Pt2Ga3 (space group P-3m1) was studied in PET-OMAD-S (machine-learned potential), where its elastic constant C44 equals 44.21 GPa, its ν_VRH equals 0.355, its aggregate compressional wave velocity VP equals 4.022 km/s, its S-wave velocity of the polycrystalline material equals 1.905 km/s and its elastic Debye temperature θD equals 251.9 K.
Within EAM (force field), WMoAgAl5 (space group P4/mmm) is found to have an elastic constant C44 of 32.12 GPa, a ν_VRH of 0.338, an aggregate compressional wave velocity VP of 4.055 km/s, a S-wave velocity of the polycrystalline material of 2.004 km/s and an elastic Debye temperature θD of 260.7 K.
Within PET-OMAD-S (machine-learned potential), TiSiC2 (space group P-4m2) is found to have an elastic constant C44 of 42.90 GPa, a ν_VRH of 0.357, an aggregate compressional wave velocity VP of 8.571 km/s, a S-wave velocity of the polycrystalline material of 4.044 km/s and an elastic Debye temperature θD of 597.6 K.
Within PET-OMAD-S (machine-learned potential), BNO4 (space group I-4) is found to have an elastic constant C44 of 125.4 GPa, a ν_VRH of 0.165, an aggregate compressional wave velocity VP of 9.318 km/s, a S-wave velocity of the polycrystalline material of 5.904 km/s and an elastic Debye temperature θD of 963.3 K.
IrAgCu2 (space group P4/mmm) was studied in DFT (PBEsol), where its elastic constant C44 equals 110.8 GPa, its direction-averaged Drude plasma frequency equals 6.184 eV, its in-plane Drude plasma frequency equals 6.263 eV, its bare c-axis plasma frequency ωp,c equals 6.024 eV, its product of resistivity and electron mean free path, averaged over directions equals 7.641 10⁻¹⁶ Ω m² and its resistivity–mean free path product in the basal plane equals 7.572 10⁻¹⁶ Ω m².
fluorite CaF2 was studied in DFT (PBEsol), where its elastic constant C44 equals 33.54 GPa, its ν_VRH equals 0.293, its aggregate compressional wave velocity VP equals 6.652 km/s, its S-wave velocity of the polycrystalline material equals 3.602 km/s and its elastic Debye temperature θD equals 504.9 K. When it is measured, the C44 is 34.7 GPa (cubic, single crystal, 298 K), the Poisson's ratio is 0.28 (fluorite), the longitudinal speed of sound is 6800 m/s, the transverse speed of sound is 3.62 km/s (fluorite, isotropic polycrystal average) and the Debye temperature is 514 K (single crystal, from elastic constants, low-temperature single-crystal elastic constants).
LiRhAl2 (space group Fm-3m) was studied in DFT (PBEsol), where its elastic constant C44 equals 104.3 GPa, its ν_VRH equals 0.285, its aggregate compressional wave velocity VP equals 6.504 km/s, its S-wave velocity of the polycrystalline material equals 3.565 km/s and its elastic Debye temperature θD equals 498.5 K.
Within DFT (PBE), B2 YAu (space group Pm-3m) is found to have an elastic constant C44 of 33.31 GPa, a direction-averaged Drude plasma frequency of 5.218 eV, a product of resistivity and electron mean free path, averaged over directions of 12.45 10⁻¹⁶ Ω m², a ν_VRH of 0.341, an aggregate compressional wave velocity VP of 3.530 km/s and a S-wave velocity of the polycrystalline material of 1.735 km/s.
rock-salt BaS was studied in DFT (PBEsol), where its elastic constant C44 equals 18.18 GPa, its ν_VRH equals 0.265, its aggregate compressional wave velocity VP equals 4.283 km/s, its S-wave velocity of the polycrystalline material equals 2.422 km/s and its elastic Debye temperature θD equals 253.3 K.
Within PET-OMAD-S (machine-learned potential), CO2-V is found to have an elastic constant C44 of 171.6 GPa, a ν_VRH of 0.162, an aggregate compressional wave velocity VP of 9.931 km/s, a S-wave velocity of the polycrystalline material of 6.307 km/s and an elastic Debye temperature θD of 1050 K. As measured, CO2 (Pa-3) has a Poisson's ratio of 0.26 (80 K), a longitudinal speed of sound of 2.9 km/s (80 K, sound velocity measurement by Yamashita and Kato) and a transverse speed of sound of 1.65 km/s (80 K, sound velocity measurement by Yamashita and Kato). As measured, CO2 (solid, Pa-3) has a Debye temperature of 140 K (calorimetric, from low-temperature heat capacity).
Within PET-OMAD-S (machine-learned potential), B4 MgSe is found to have an elastic constant C44 of 10.34 GPa, a ν_VRH of 0.393, an aggregate compressional wave velocity VP of 4.409 km/s, a S-wave velocity of the polycrystalline material of 1.852 km/s and an elastic Debye temperature θD of 210.1 K.
Within DFT (PBEsol), Hg2ZnSe3 (space group P3m1) is found to have an elastic constant C44 of 15.54 GPa, a ν_VRH of 0.358, an aggregate compressional wave velocity VP of 3.251 km/s, a S-wave velocity of the polycrystalline material of 1.527 km/s and an elastic Debye temperature θD of 171.2 K.